First-principles data

With WC, we obtain for orthorhombic TiW2NbSi4 (Pmm2, no. 25) (remark: doubtful: it includes the strain energy of another functional's geometry) a formation energy from the elements of -0.28 eV atom⁻¹.
With DFT (PBEsol), we obtain for marcasite-type FeSe2 (Pnnm) a bulk modulus of 139 GPa. In experiments on it, the bulk modulus is 121.6 GPa (marcasite type (ferroselite), single crystal, 298 K, second-order Birch-Murnaghan fit to 46 GPa, X-ray diffraction under pressure).
Calculations on tetragonal NaAuCl2 (P4/mmm, no. 123) (with the lattice vectors of NaAgCl2) with DFT (PBE) yield an average vF of 3.497 10⁵ m/s.
Calculations on rhombohedral CrBr3 ((0001)-plane biaxial strain: -1%) with rev-vdW-DF2 yield a hole effective mass (harmonic mean over directions) of 2.810 m_0, a highest spin moment of any atom of 2.897 μ_B, a strain energy per atom of 1.343 meV/atom and an average of the two in-plane principal stresses (tension taken as positive) of -0.761 GPa. When unstrained CrBr3 (rhombohedral BiI3 type, R-3) is measured, the ordered moment is 2.83 μB (for Cr, polarized neutron diffraction).